compound & symmetry & case & theory & remark & result & experimental value \\
\hline
Mg$_6$MnAs$_2$ & P$\bar{6}$2m, hexagonal & - & PET-OMat-S (machine-learned potential) & - & elastic tensor component C$_{44}$ 28.37 GPa; ν$_H$ 0.301; v$_L$ (polycrystal) 5.292 km/s; v$_t$ (polycrystal) 2.825 km/s; θ$_D$ from elastic constants 348.1 K & - \\
Cu$_2$GaAlS$_4$ & Ama2, orthorhombic & - & GGA-PBEsol & doubtful: it relaxed to a cell whose proportions differ from the given one's by over 8% & ΔE relative to the I$\bar{4}$2m configuration 38.84 meV/atom & - \\
TiCoNi$_2$ & P4/mmm, tetragonal & - & LAK & doubtful & average volume per atom 12.1 Å³ per atom & - \\
Mg$_3$Hg$_2$S$_4$Se & I$\bar{4}$m2, tetragonal & - & LDA & - & harmonic average of the effective mass of holes over crystal directions 0.455 mₑ & - \\
Ca3La6BC2Pb3 & C2/m & - & MS1 & doubtful: it includes the strain energy of another functional's geometry & heat of formation -0.41 eV atom⁻¹ & - \\
RbYIn$_2$Br$_6$ & R3, rhombohedral & - & r²SCAN & - & average volume per atom 39.5 Å³ per atom & - \\
AuCl3 & P21/c & -0.5% uniaxial strain along [100] & HSE06+D3 & - & distance from chlorine to the furthest atom in its first coordination sphere 2.346 Å; ⟨ε$_⊥$⟩ 0.091 % & - \\
Ca$_2$ScNbO$_6$ & Fm$\bar{3}$m, cubic & - & MS-PBEl & - & average volume per atom 13.2 Å³ per atom & - \\
Na$_2$NiO$_2$ & Immm, orthorhombic & under biaxial strain of -1% in the (100) plane & r²SCAN & - & average volume per atom 11.9 Å³ per atom & unstrained Na2NiO2 (Cmc21): volume = 11.84 Å³/atom (diffraction) \\
MnC₁₈N₅H₁₆O₄ & #2 & +4.5% axial strain along [001] at fixed cross-section & r2SCAN+rVV10 & doubtful & harmonic average of the effective mass of holes over crystal directions 1.416 mₑ & - \\
MoRuCo & P6$_3$/mmc, hexagonal & - & LDA & - & heat of formation -0.06 eV atom⁻¹ & - \\
IrSn$_8$ & P$\bar{6}$2m, hexagonal & - & r²SCAN & - & average volume per atom 25.8 Å³ per atom & - \\
SrNi$_2$Ga$_2$ & I4/mmm, tetragonal & cell parameters taken from SrNi$_2$Si$_2$ & r²SCAN & - & N(E) within ~0.2 eV of E$_F$ 0.686 states/eV per atom & - \\
Cs2LiRhF6 & P-3m1 & +2% uniaxial strain along [11-20] & GGA-PBEsol & - & E$_{strain}$ 0.701 meV/atom; uniaxial tensile stress (negative in compression) 0.662 GPa & - \\
C16H11ClO & P1 & -0.5% biaxial strain in the (001) plane & r2SCAN+D3(BJ)-ATM & - & average volume per atom 10.0 Å³ per atom & unstrained C16H11ClO (P1): volume = 10.22 Å³/atom (100 K, diffraction) \\
Cu$_2$GeP$_2$ & I$\bar{4}$2d, tetragonal & - & PET-OMAD-S (machine-learned potential) & - & minimum optical phonon frequency ω$_{min}$ at the Γ point (imaginary modes negative) -81.42 1/cm & - \\